Computed values

* Ir2RhCo2 [Cmcm]: HISS (remark: doubtful: the cell isn't fully relaxed) computed band gap 0.00 eV
* HfTaV2Ge2 [P4mm]: DFT-HSE06 (remark: doubtful: it includes the strain energy of another functional's geometry) energy of formation -0.65 eV/atom
* ZrOSe [P4/nmm], on the lattice of ZrOS: DFT-HSE06 computed band gap 0.93 eV
* Ca2IrSi [Amm2]: PET-OMAD-S (machine-learned potential) bulk modulus 58 GPa
* MnWF6 [R-3]: PET-OMat-S (machine-learned potential) volume 16.7 Å³/atom
* La2EuCaMg2 [I4/mmm]: MACE-MPA-0 (machine-learned potential) shear modulus (Hill average) 15.77 GPa, Young's modulus (Hill average) 39.03 GPa, elastic constant C11 56.66 GPa, elastic constant C12 8.56 GPa, elastic constant C13 20.05 GPa, elastic constant C33 24.65 GPa
* Sr2Ag3In [Cm]: DFT-PBEsol energy of formation -0.32 eV/atom
* Ta6Mn4CoPd [I4/mmm]: DFT-r2SCAN lowest optical phonon at the zone centre (negative if imaginary) 70.84 cm⁻¹
* CdSc2ZrO [P4/mmm]: HISS density of states within about 0.2 eV of the Fermi level 0.463 states/eV per atom
* HfNiGe2 [P4/nmm]: DFT-HSE06 computed band gap 0.00 eV
* LaPtSn2Si [I4mm]: LDA+U density of states within about 0.2 eV of the Fermi level 0.298 states/eV per atom
* GaAl3As2PSb [Cm]: DFT (LDA) volume 23.1 Å³/atom
* KNaSe [P4/nmm]: DFT-PBEsol volume 28.4 Å³/atom; vs lab value: KNaSe (Pnma): volume = 28.00 Å³/atom (diffraction)
* WMoO6 [R3m], at 6 GPa: DFT-PBEsol computed smallest direct gap 1.704 eV
* CdSnZn2Te4 [C2/m], +1% biaxial strain in the (010) plane: DFT-r2SCAN longest distance from Sn to its first shell of neighbours 3.107 Å, strain normal to the (010) plane -0.834 %
* Ti3AlC [Pm-3m]: LAK density of states within about 0.2 eV of the Fermi level 0.569 states/eV per atom
* Rh4Cu [I4/m]: r2SCAN+D3(BJ) energy of formation 0.04 eV/atom
* GaAl3N4 [R-3m], -0.75% uniaxial strain along [1-100]: DFT-PBEsol volume 8.5 Å³/atom
* molybdenum triboride [R-3m], +0.8% biaxial strain in the (0001) plane: DFT-r2SCAN lowest optical phonon at the zone centre (negative if imaginary) 246.7 cm⁻¹
* GaPbIO6 [P312]: BLYP volume 14.9 Å³/atom
* WMoNiAl [F-43m], on the lattice of TaMoNiAl: DFT-r2SCAN mean distance to the nearest neighbour 2.670 Å, mean distance from the W site to its 8 nearest neighbours 2.670 Å
* Ge [R-3m]: DFT-r2SCAN lattice constant a 3.734 Å, lattice constant c 9.567 Å, density 6.265 g/cm³, mean distance to the nearest neighbour 2.681 Å, mean distance from Ge to its 3 nearest neighbours 2.681 Å; vs lab value: Ge (phase not stated): density = 5.33 g/cm³ (77 K)
* Cd3Zn2S4Se [R3m]: DFT-PBEsol energy of formation -0.66 eV/atom
* RbSc2Cl7 [Cmmm], -3% biaxial strain in the (001) plane: DFT-PBEsol lowest optical phonon at the zone centre (negative if imaginary) -28.11 cm⁻¹, mean electronic relative permittivity 3.893, long-wavelength refractive index (mean over directions) 1.973
* CuRh2Al4 [Cmmm]: PET-OMat-S (machine-learned potential) shear modulus (Hill average) 62.96 GPa, Young's modulus (Hill average) 164.6 GPa, Poisson's ratio (Hill average) 0.307, longitudinal speed of sound in a polycrystal 6.111 km/s, transverse speed of sound in a polycrystal 3.226 km/s, elastic Debye temperature 437.4 K
* Mg2ScGe [P4/mmm]: DFT-PBEsol lowest optical phonon at the zone centre (negative if imaginary) 147.0 cm⁻¹
* Cu2ZnSnS3Se [P1], +1% uniaxial strain along [010]: DFT-PBEsol volume 20.2 Å³/atom
* RbK3Ag4Se4 [I4mm]: PET-MAD-S 1.6 (machine-learned potential) volume 26.8 Å³/atom
* Sn2GeC9 [P3m1]: DFT-r2SCAN density 5.958 g/cm³, mean distance to the nearest neighbour 1.740 Å, lattice constant a 2.675 Å, lattice constant c 18.80 Å, mean distance from the C site to its 4 nearest neighbours 1.734 Å
* Zr2O [P-3m1]: DFT-r2SCAN lowest optical phonon at the zone centre (negative if imaginary) 114.4 cm⁻¹
* CaMg3Bi2N6 [P1]: DFT-r2SCAN computed band gap 0.91 eV
* BaSr3Mg2As4 [Cm], on the lattice of BaSr3Mg2P4: DFT-HSE06 computed band gap 1.71 eV